Calculated properties

crystal	symmetry	system	theory	remark	result	measured
RhAgS2	R3m	-	DFT-r2SCAN	-	E − E(R-3m) 40.33 meV atom⁻¹	-
Sc2Ga	I4/mmm	-	DFT-HSE06	-	V/N 20.9 Å³/atom	-
Ga5AlAs2Sb4	P3m1	-	DFT-HSE06	doubtful: it includes the strain energy of another functional's geometry	E_form -0.29 eV per atom	-
AgIn3Au2	P-4m2	-	HISS	-	V/N 22.7 Å³/atom	-
HfNb2Mn	Immm	-	DFT-HSE06	-	E_form 0.31 eV per atom	-
NiPt2Ba	R-3m	using the BaIr2Ni cell parameters	r2SCAN+rVV10+SOC	-	density of states within about 0.2 eV of the Fermi energy 0.728 states/eV per atom; average Fermi velocity 4.278 10⁵ m/s	-
half-Heusler IrHfSb	-	-	LAK	-	V/N 21.3 Å³/atom	-
Ti3NbN4	Pm-3m	-	DFT-r2SCAN	-	density of states within about 0.2 eV of the Fermi energy 0.427 states/eV per atom; shear modulus (VRH average) 201.9 GPa; isotropic Young's modulus in the Voigt–Reuss–Hill (VRH) scheme 495.4 GPa; elastic stiffness constant C11 680.6 GPa; elastic stiffness constant C12 113.2 GPa; elastic stiffness constant C44 160.4 GPa	-
IrRu5V2	Amm2	-	HSEsol	-	V/N 13.0 Å³/atom	-
TaGe	P3m1	-	DFT-PBEsol	-	density of states within about 0.2 eV of the Fermi energy 0.661 states/eV per atom	-
zincblende SiC	-	biaxially strained by +1% in the (110) plane	DFT-PBEsol	without LO-TO splitting	ω_max(Γ) 778 cm⁻¹	unstrained SiC (3C (zinc blende), F-43m): highest zone-centre phonon = 797.5 cm⁻¹ (292 K, FTIR reflectance)
NbInSr2O6	Fm-3m	-	MACE-MPA-0+D3(BJ) (machine-learned potential)	-	E_form -2.77 eV per atom	-
Co3ScB2	P6/mmm	uniaxial [11-20] strain of +2%	DFT-HSE06	-	V/N 10.0 Å³/atom	unstrained Co3ScB2 (P6/mmm): volume = 10.23 Å³/atom (diffraction)
CdAg2GeS4	I-42m	uniaxial [100] strain of +1%	PBEsol+D3(BJ)	-	elastic strain energy 0.143 meV atom⁻¹; σ (uniaxial, tension positive) 0.204 GPa	-
MnW2Se4Te2	P3m1	-	DFT-HSE06	not the ground state	density of states within about 0.2 eV of the Fermi energy 0.119 states/eV per atom; spin polarization near the Fermi level 25.62 %; max. atomic spin moment ms 3.859 μ_B	-
Al2CuNi	Fm-3m	-	DFT (LDA)	-	V/N 11.9 Å³/atom	-